DFT results

Calculations on magnesium oxide (F-43m) with DD-r2SCANH yield a calculated smallest direct gap of 7.284 eV. In experiments on MgO (rock salt, Fm-3m), the band gap is 7.7 eV. Calculations on AlInN4Sc2 (C2/m) (-0.8% [100] uniaxial strain) with B1WC yield a calculated smallest direct gap of 2.969 eV. With PBE0, we obtain for H4KMgRb (I4mm) (under 20 GPa) a calculated smallest direct gap of 5.649 eV. With WC, we obtain for Al3BP3As (Pmm2) (+1% biaxial strain in the (001) plane) a calculated smallest direct gap of 0.684 eV. With r2SCANh, we obtain for GaInLi2Se4 (I-4) (under 8 GPa) a calculated smallest direct gap of 3.395 eV. Calculations on AsGa4Sb3 (Amm2) with hybrid DFT (HSE06) yield a calculated smallest direct gap of 0.214 eV. Experiment gives GaAs0.25Sb0.75 (alloy, F-43m) a band gap of 0.68 eV (polycrystal, 300 K, optical). With CAM-B3LYP, we obtain for zinc silicate (Cmmm) a calculated smallest direct gap of 7.114 eV. As measured, Zn2SiO4 (willemite, R-3) has a band gap of 5.4 eV. With HSE12, we obtain for Ga3InN4 (I-42m) a calculated smallest direct gap of 2.532 eV. As measured, Ga3InN4 (alloy, P63mc) has a band gap of 2.55 eV (film, 105 nm, 295 K, optical transmission). Calculations on cubic thorium dioxide (under 6 GPa) with DFT (r2SCAN) yield a calculated smallest direct gap of 5.038 eV. Experiment gives ThO2 (Fm-3m) at ambient pressure a band gap of 5.5 eV (approximate). Calculations on Mg2SeTe (R3m) with HSEsol yield a calculated smallest direct gap of 2.477 eV. With HSEsol, we obtain for Cd3PbSSe2Te (Cm) a calculated smallest direct gap of 2.266 eV. With hybrid DFT (HSE06), we obtain for Be2Ge2P3Sb (C2) a calculated smallest direct gap of 1.411 eV and a hole mass (harmonic mean over directions) of 0.217 m_e. With mBJ, we obtain for Ag2KPTe4 (I-42m) a calculated smallest direct gap of 0.412 eV. With DD-r2SCANH, we obtain for BrCsF2 (Pnnm) (biaxially strained by +0.5% in the (010) plane) a calculated smallest direct gap of 8.049 eV. Calculations on BiS3Sc (P21/m) with PBE0 yield a calculated smallest direct gap of 2.953 eV. Calculations on CsKRb2Ag4Te4 (I4mm) with GW (G₀W₀@PBEsol) yield a calculated smallest direct gap of 1.504 eV. Calculations on K2CdGeS4 (I-4) (on the lattice of K2CdGeSe4) with DD-RSH-CAM yield a calculated smallest direct gap of 3.895 eV. Calculations on InGa2BAs4 (Pm) with hybrid DFT (HSE06) yield a calculated smallest direct gap of 0.397 eV and a hole mass (harmonic mean over directions) of 0.103 m_e. With LAK, we obtain for BPSi2 (I-42d) a calculated smallest direct gap of 0.936 eV. Calculations on Mg3S2Se (R3m) with hybrid DFT (HSE06) yield a calculated smallest direct gap of 3.827 eV. Calculations on Al2AsO8P (Cmmm) (shear strain of +3.6% between the [001] and [100] directions) with DD-r2SCANH yield a calculated smallest direct gap of 5.716 eV. Calculations on AgSTl (P3m1) (using the KTlS cell parameters) with WC yield a calculated smallest direct gap of 0.172 eV. With B1WC, we obtain for wurtzite magnesium telluride (P63mc) ((0001) biaxial strain, ε∥ = +3%, ε⊥ = 0) a calculated smallest direct gap of 2.995 eV, an energy relative to the unstrained cell of 15.18 meV/atom and a mean in-plane stress, positive in tension of 2.327 GPa. In the lab, unstrained MgTe (β, wurtzite, P63mc) shows a band gap of 3.49 eV (direct). Calculations on RbCsSe (P4/nmm) with DFT (LDA) yield a calculated smallest direct gap of 1.387 eV.